{"formula": "Pb3ZrNb2O9", "sg": "Pm, monoclinic", "xc": "GGA-PBE", "mean atomic volume [Å3/atom]": 14.2}
{"formula": "Fe2SSe", "sg": "P2_1/m, monoclinic", "xc": "GGA-PBE", "mean atomic volume [Å3/atom]": 15.4}
{"formula": "Hg3S2Se", "sg": "Cc, monoclinic", "xc": "MACE-MPA-0 (machine-learned potential)", "mean atomic volume [Å3/atom]": 28.4}
{"formula": "Hf2VN3", "sg": "P2/m, monoclinic", "case": "-1.2% biaxial strain in the (001) plane", "xc": "MACE-MPA-0 (machine-learned potential)", "mean atomic volume [Å3/atom]": 10.8}
{"formula": "SrPbTi2O6", "sg": "Amm2", "xc": "revPBE", "mean atomic volume [Å3/atom]": 13.0}
{"formula": "SnGe", "sg": "P6_3mc, hexagonal", "xc": "MACE-MPA-0 (machine-learned potential)", "mean atomic volume [Å3/atom]": 28.6}
{"formula": "KNaO", "sg": "F-43m, cubic", "case": "at 20 GPa", "xc": "GGA-PBE", "mean atomic volume [Å3/atom]": 14.0}
{"formula": "CuGaW2O8", "sg": "P2", "xc": "MACE-MPA-0 (machine-learned potential)", "mean atomic volume [Å3/atom]": 11.4}
{"formula": "ZnSnN2", "sg": "P-6m2, hexagonal", "xc": "optB88-vdW", "mean atomic volume [Å3/atom]": 14.3}
{"formula": "In2CTe", "sg": "R3m", "case": "+0.75% uniaxial strain along [0001]", "xc": "SevenNet-l3i5 (machine-learned potential)", "mean atomic volume [Å3/atom]": 25.3}
{"formula": "cubic Na3SbSe4", "case": "+1.2% biaxial strain in the (001) plane", "observed": "unstrained Na3SbSe4 (I-43m): volume 26.38 Å³/atom (diffraction)", "xc": "SevenNet-0 (machine-learned potential)", "mean atomic volume [Å3/atom]": 27.2}
{"formula": "Ba6VSiO10", "sg": "I-42m, tetragonal", "xc": "GGA-PBEsol", "mean atomic volume [Å3/atom]": 16.9}
{"formula": "trigonal Se", "sg": "P3221", "case": "+1% uniaxial strain along [0001]", "observed": "unstrained Se (P3221): volume 27.10 Å³/atom (diffraction)", "xc": "r²SCAN+rVV10", "remark": "doubtful: it relaxed to a cell whose proportions differ from the given one's by over 8%", "mean atomic volume [Å3/atom]": 26.8}
{"formula": "Ta4WN5", "sg": "P-6m2", "xc": "GGA-PBEsol", "mean atomic volume [Å3/atom]": 10.5}
{"formula": "delafossite AgCoO2", "sg": "R-3m", "xc": "GGA-PBEsol", "mean atomic volume [Å3/atom]": 10.3}
{"formula": "PtSn4", "sg": "Ccce", "observed": "volume 23.39 Å³/atom (diffraction)", "xc": "rSCAN", "mean atomic volume [Å3/atom]": 24.0}